First-principles data

Q: What does r2SCAN+rVV10 give for Mo5O14Cl2 in No. 8?
A: The shear modulus of elasticity is 31.8 GPa and the Young's modulus E is 74.9 GPa.

Task: estimate the DFT (r2SCAN) result for Ni12AlO26 in No. 148.
Answer: shear modulus of elasticity 42 GPa and Young's modulus E 105 GPa

Q: What does DFT (r2SCAN) give for Co18Ni8Sn in Im-3m?
A: The shear modulus of elasticity is 67 GPa and the Young's modulus E is 179 GPa.

Q: What does DFT (r2SCAN) give for FeIr5 in Cmmm?
A: The shear modulus of elasticity is 192 GPa and the Young's modulus E is 482 GPa.

Task: estimate the r2SCAN+rVV10 result for ordered SnTe0.5S0.5 in No. 166.
Answer: shear modulus of elasticity 31 GPa and Young's modulus E 78 GPa

Task: estimate the DFT (r2SCAN) result for Y2NiAs2 in No. 194.
Answer: shear modulus of elasticity 55 GPa and Young's modulus E 139 GPa

Task: estimate the r2SCAN+U result for Magnéli phase Ti6O11.
Answer: shear modulus of elasticity 90 GPa and Young's modulus E 234 GPa

Task: estimate the r2SCAN+U result for CuMnRh2O5 in No. 187.
Answer: shear modulus of elasticity 51 GPa and Young's modulus E 140 GPa

Q: What does r2SCAN+U give for Mn2Ga2O5 in No. 194?
A: The shear modulus of elasticity is 38 GPa and the Young's modulus E is 105 GPa.

Task: estimate the r2SCAN+rVV10 result for AgCuI2 in I-42d.
Answer: shear modulus of elasticity 8 GPa and Young's modulus E 23 GPa

Task: estimate the r2SCAN+rVV10 result for CdIn2GeAs4 in No. 111.
Answer: shear modulus of elasticity 28 GPa and Young's modulus E 72 GPa

Q: What does DFT (r2SCAN) give for Co2Be in No. 139?
A: The shear modulus of elasticity is 106 GPa and the Young's modulus E is 269 GPa.

Q: What does r2SCAN+U give for NiCr2O4 in No. 141?
A: The shear modulus of elasticity is 64 GPa and the Young's modulus E is 173 GPa.

Q: What does r2SCAN+U give for LuNiO2 in No. 141?
A: The shear modulus of elasticity is 51 GPa and the Young's modulus E is 137 GPa.

Task: estimate the DFT (r2SCAN) result for TiTaMn4 in No. 216.
Answer: shear modulus of elasticity 95 GPa and Young's modulus E 229 GPa

Task: estimate the DFT (r2SCAN) result for ThScNi in Ima2.
Answer: shear modulus of elasticity 22 GPa and Young's modulus E 59 GPa

Q: What does DFT (PBEsol) give for Sc6AgGaC2 in No. 225?
A: The shear modulus of elasticity is 57 GPa and the Young's modulus E is 145 GPa.

Q: What does DFT (r2SCAN) give for MnIn2AlO6 in No. 187?
A: The shear modulus of elasticity is 82 GPa and the Young's modulus E is 217 GPa.

Q: What does DFT (r2SCAN) give for MnAl3 in No. 139?
A: The shear modulus of elasticity is 73 GPa and the Young's modulus E is 168 GPa.

Task: estimate the DFT (r2SCAN) result for Sc3CoAs2 in No. 62.
Answer: shear modulus of elasticity 61 GPa and Young's modulus E 153 GPa

Task: estimate the r2SCAN+rVV10 result for AgMg2AlSe4 in No. 121.
Answer: shear modulus of elasticity 17 GPa and Young's modulus E 47 GPa

Q: What does r2SCAN+rVV10 give for CdBr2Cl3 in No. 2?
A: The shear modulus of elasticity is 5 GPa and the Young's modulus E is 15 GPa.

Q: What does DFT (r2SCAN) give for Mn2Al9 in No. 12?
A: The shear modulus of elasticity is 61 GPa and the Young's modulus E is 149 GPa.

Q: What does DFT (r2SCAN) give for Th3SeS2 in No. 164?
A: The shear modulus of elasticity is 38 GPa and the Young's modulus E is 102 GPa.

Q: What does DFT (r2SCAN) give for W3MnSi8 in P4/mmm?
A: The shear modulus of elasticity is 186 GPa and the Young's modulus E is 434 GPa.

Q: What does r2SCAN+U give for Cu2ScO4 in No. 15?
A: The shear modulus of elasticity is 79 GPa and the Young's modulus E is 207 GPa.

Q: What does DFT (r2SCAN) give for Cr2GeB in No. 194?
A: The shear modulus of elasticity is 98 GPa and the Young's modulus E is 243 GPa.

As measured, BN (F-43m) has a shear modulus of 399 GPa (zincblende, single crystal, Brillouin scattering) and a Young's modulus of 900 GPa (cubic, polycrystal, sintered).
Q: What does DFT (r2SCAN) give for zincblende BN?
A: The shear modulus of elasticity is 403 GPa and the Young's modulus E is 901 GPa.

Q: What does DFT (r2SCAN) give for SrOs2As2 in No. 139?
A: The shear modulus of elasticity is 34 GPa and the Young's modulus E is 91 GPa.

Q: What does DFT (r2SCAN) give for TbPtIn in No. 189?
A: The shear modulus of elasticity is 34 GPa and the Young's modulus E is 93 GPa.

Task: estimate the DFT (r2SCAN) result for PbZnO3 in No. 148.
Answer: shear modulus of elasticity 45 GPa and Young's modulus E 123 GPa

Q: What does DFT (r2SCAN) give for ordered Ba1.5Sr0.5ZrReO6 in No. 224?
A: The shear modulus of elasticity is 99 GPa and the Young's modulus E is 250 GPa.